Calculated properties

When Ga$_2$SSe$_2$ (space group Cc) is calculated with DFT-PBEsol, the heat of formation is -0.60 eV/atom. We ran rVV10 on Zr$_2$IrNi$_3$Si$_4$ (space group P$\bar{4}$m2) (remark: doubtful: it includes the strain energy of another functional's geometry) and found that its heat of formation is -0.73 eV/atom. We ran DFT-r2SCAN on MgGeSe$_2$ (space group P4/mmm) and found that its heat of formation is -0.79 eV/atom. When Nb$_4$Fe$_2$NiPtSn$_4$ (space group I$\bar{4}$) is calculated with DFT-r2SCAN, the heat of formation is -0.29 eV/atom. We ran SCAN+rVV10 on Ca2ScPd4Ge3 (space group P-4m2) and found that its heat of formation is -0.89 eV/atom. When In$_4$GaP$_5$ (space group I$\bar{4}$) is calculated with DFT-PBEsol, the heat of formation is -0.24 eV/atom. We ran r2SCAN+D3(BJ) on Zr8Rh (space group I4/mmm) and found that its heat of formation is -0.12 eV/atom. When hexagonal LiCoO2 (space group #194) is calculated with DFT-PBEsol, the heat of formation is -1.55 eV/atom. As measured, LiCoO2 (R-3m) has a formation enthalpy of -679.6 kJ/mol, or -1.761 eV/atom (powder, 300 K). We ran vdW-DF2 on FeCo$_2$Pt$_4$Ni (space group P2/m) (remark: doubtful: it includes the strain energy of another functional's geometry) and found that its heat of formation is 0.05 eV/atom. When VMn$_3$Se$_6$ (space group R$\bar{3}$) is calculated with DFT-PBEsol, the heat of formation is -0.51 eV/atom. When Nb$_2$Cr$_3$Mo$_4$ (space group P$\bar{3}$m1) is calculated with MACE-MPA-0 (machine-learned potential), the heat of formation is 0.06 eV/atom. When ZrS2Br2 (space group C2/m) is calculated with rev-vdW-DF2, the heat of formation is -1.43 eV/atom. When PdSe2Br6 (space group P-1) is calculated with SCAN+rVV10, the heat of formation is -0.44 eV/atom. We ran SevenNet-l3i5 (machine-learned potential) on CuZrF$_6$ (space group P$\bar{3}$1c) and found that its heat of formation is -2.87 eV/atom. We ran r2SCAN+D3(BJ) on C14H14Cl2N2OHg (space group P-1) and found that its heat of formation is -0.18 eV/atom. When PbBi2O4 (space group C2/m) is calculated with r2SCAN+rVV10 (remark: doubtful: it relaxed to a cell whose proportions differ from the given one's by over 8%), the heat of formation is -1.15 eV/atom. We ran PET-OMAD-S (machine-learned potential) on Mg3ZnHg2S4Se2 (space group P1) and found that its heat of formation is -0.87 eV/atom. We ran vdW-DF-cx on Ca$_8$BiPTe$_4$Br$_2$ (space group C222) (remark: doubtful: it includes the strain energy of another functional's geometry) and found that its heat of formation is -1.69 eV/atom. We ran DFT-PBEsol on BaAgNaSe$_2$ (space group Cmme) and found that its heat of formation is -1.02 eV/atom. We ran r2SCAN+D3(BJ)-ATM on Zr$_2$NbPtS$_8$ (space group Imm2) and found that its heat of formation is -1.18 eV/atom. When Mn$_3$Fe$_3$Co$_2$Pt$_2$ (space group P4mm) is calculated with BEEF-vdW (remark: doubtful: it relaxed to a cell whose proportions differ from the given one's by over 8%), the heat of formation is -0.08 eV/atom. We ran rMS-RPBEl on Ag$_2$Co$_2$TiSe$_6$ (space group P$\bar{3}$1m) (remark: doubtful: it includes the strain energy of another functional's geometry) and found that its heat of formation is -0.33 eV/atom. We ran DFT-HSE06 on CaF2-type PtAl$_2$ and found that its heat of formation is -1.01 eV/atom. Experimentally, it has a formation enthalpy of -252 kJ/mol (quoted from the de Boer and Pretorius compilations). When BaYCu$_2$Pb$_2$ (space group P$\bar{3}$m1) is calculated with PET-MAD-S 1.6 (machine-learned potential), the heat of formation is -0.47 eV/atom.